{"formula": "HfGeO4 (hafnium germanate)", "sg": "Pmn2_1", "xc": "DFT-PBEsol", "calculated direct band gap [eV]": 2.074}
{"formula": "Ga3P2As", "sg": "P3m1", "case": "+3% biaxial strain in the (0001) plane", "xc": "r2SCAN0", "calculated direct band gap [eV]": 2.483}
{"formula": "TiHfSe4", "sg": "C2/m", "xc": "DFT-r2SCAN", "remark": "doubtful: the gap is so narrow that the bands may be crossed or inverted", "calculated direct band gap [eV]": 0.065}
{"formula": "Al2GaInSb4", "sg": "P-4m2", "xc": "DFT (LDA)", "calculated direct band gap [eV]": 0.373}
{"formula": "LiInO2 (lithium indium oxide)", "sg": "R3m", "xc": "DFT (LDA)", "calculated direct band gap [eV]": 2.138}
{"formula": "Al2In2PSb3", "sg": "P-4m2", "xc": "DFT-HSE06", "calculated direct band gap [eV]": 1.108}
{"formula": "MgO (magnesium oxide)", "sg": "P3m1", "xc": "GW (G0W0 from HSE06)", "calculated direct band gap [eV]": 6.715, "lab value": "MgO (Fm-3m): band gap = 7.7 eV (approximate)"}
{"formula": "GaKC2O6", "sg": "R-3", "case": "using the KAlC2O6 cell parameters", "xc": "HSE12s", "calculated direct band gap [eV]": 7.281}
{"formula": "alpha-tin monosulfide", "xc": "ωB97X", "calculated direct band gap [eV]": 5.871, "lab value": "smallest direct gap = 1.3 eV (alpha-SnS, orthorhombic Pnma, single crystal, 300 K, spectroscopic ellipsometry)"}
{"formula": "Cd3SnS4", "sg": "I-42m", "xc": "DFT-HSE06", "calculated direct band gap [eV]": 2.382}
{"formula": "CdAs2 (cadmium diarsenide)", "sg": "I4_122", "case": "ε_[001] = -0.8%, uniaxial", "xc": "DFT-HSE06", "calculated direct band gap [eV]": 1.533, "E_strained − E_unstrained [meV/atom]": 0.319, "σ_uniaxial (tensile > 0) [GPa]": -0.521}
{"formula": "BaGeF6 (barium hexafluorogermanate)", "sg": "R-3m", "case": "using the BaSiF6 cell parameters", "xc": "DFT-PBEsol", "calculated direct band gap [eV]": 5.989}